crystal & symmetry & system & observed & method & remark & result \\
\hline
AsIn$_3$P$_2$ & I$\bar{4}$m2, No. 119 & (100) surface, 4.2 Å film & - & PBEsol & - & ionisation energy 5.2 eV \\
AsGaInP & P3m1, No. 156 & (11$\bar{2}$0) surface, 8.3 Å film & - & r2SCAN+D4 & - & calculated smallest valence-to-conduction band gap at the same k-point 1.714 eV \\
LuO$_3$Y & P6$_3$/mmc, No. 194 & (11$\bar{2}$0) surface, 7.3 Å film & - & AM05 & - & calculated energy band gap 2.9 eV \\
L10 AuAg & P4/mmm & - & - & PBE & - & cell volume per atom 18 Å^3/atom \\
AlBLi$_2$S$_4$ & I$\bar{4}$, No. 82 & - & - & PBE & - & average electron effective mass 0.46 m0 \\
CSi$_{22}$Sn & Amm2, No. 38 & - & - & HSE06@PBE & - & calculated energy band gap 0.9 eV \\
C$_3$Ta$_2$Zr & P$\bar{3}$m1, No. 164 & (10$\bar{1}$0) surface, 8.4 Å film & - & PBE & - & E$_{vac}$ − E$_F$ 4.5 eV \\
Li2Fe2CS & P4mm & N substituting for C, 1 in 4 & - & PBEsol & doubtful & density of electronic states g(E) within roughly 0.4 eV on either side of the Fermi level 0.424 states/eV per atom \\
Sb (antimony) & - & (10$\bar{1}$1) slab, about 11 Å thick & - & HSE06 & - & calculated energy band gap 0.0 eV \\
RuO$_2$ (ruthenium(IV) oxide) & P4$_2$/mnm, No. 136 & (001) surface, 6.2 Å film & - & PBE & - & density of electronic states g(E) within roughly 0.2 eV on either side of the Fermi level 0.573 states/eV per atom \\
rock salt titanium nitride & Fm$\bar{3}$m, No. 225 & (001) surface, 10.6 Å film & TiN (Fm-3m): work function = 3.75 eV & PBE & - & E$_{vac}$ − E$_F$ 2.9 eV \\
ordered Mg$_{0.5}$Zn$_{0.5}$O & P4/mmm, No. 123 & (110) surface, 10.5 Å film & Mg0.5Zn0.5O (alloy): band gap = 4.5 eV (film, metastable solid solution) & HSE06@PBE & - & calculated energy band gap 3.2 eV \\
Sr$_2$CuO$_3$ (distrontium cuprate) & Immm, No. 71 & (001) surface, 6.4 Å film & - & r2SCAN & doubtful: it includes the strain energy of another functional's geometry & E$_{surf}$ 0.7 J/m2 \\
CoCl$_2$ (cobalt(II) chloride) & - & 2D sheet & - & PBE+rVV10L+U & - & highest spin moment of any atom 2.647 μB \\
Ti2CrSi6 & C222 & (001) surface, 19.3 Å film & - & PBE & doubtful & E$_{surf}$ 1.8 J/m2 \\
2H-tantalum disulfide & P6$_3$/mmc, No. 194 & 2D sheet, 4 layers & TaS2 (P63/mmc): work function = 5.6 eV & MS2 & - & E$_{vac}$ − E$_F$ 6.1 eV \\
SSe$_2$TeZn$_4$ & I$\bar{4}$2m, No. 121 & (100) surface, 14.2 Å film & - & LDA & doubtful: it includes the strain energy of another functional's geometry & E$_{surf}$ 1.0 J/m2 \\
tetragonal tungsten(VI) oxide & P4/ncc, No. 130 & - & a = 5.288, c = 7.863 Å (diffraction); WO3 (P21/c): density = 7.16 g/cm³ (crystalline, approximate) & PBEsol & - & a-axis length 5.272 angstrom; c-axis lattice parameter 7.833 angstrom; D$_{calc}$ 7.073 g cm⁻³; average distance from each atom to its closest neighbor 1.837 angstrom; shortest interatomic distance d$_{min}$ 1.772 angstrom \\
MgMnS$_2$ & Cm, No. 8 & - & - & WC & not the ground state; doubtful: it includes the strain energy of another functional's geometry & E$_{form}$ -0.9 eV per atom \\
CsRbW4O12 & F-43m & - & - & PET-OMAD-S (machine-learned potential) & doubtful: the cell and its end members may not have kept one structure & formation energy referenced to the Fd$\bar{3}$m phases of CsW$_2$O$_6$ and RbW$_2$O$_6$ -0.081 meV atom⁻¹ \\
ordered In$_{0.8}$Ga$_{0.2}$As & Cm, No. 8 & - & - & PBEsol & - & cell volume per atom 27 Å^3/atom \\
Bi$_2$ClO$_4$Y & P4/mmm, No. 123 & S$_{\mathrm{Cl}}$, 1 in 4 & - & r2SCAN+rVV10 & - & net spin magnetization integrated over the cell 1 μB; highest spin moment of any atom 0.357 μB \\
ZrSSe & C2/m & sheet, 2 layers & - & HSE06@PBE & - & E$_{vac}$ − E$_{CBM}$ 4.8 eV \\
ZnSiN2 & R3m & - & - & PET-MAD-S 1.6+D3(BJ) (machine-learned potential) & - & cell volume per atom 10 Å^3/atom \\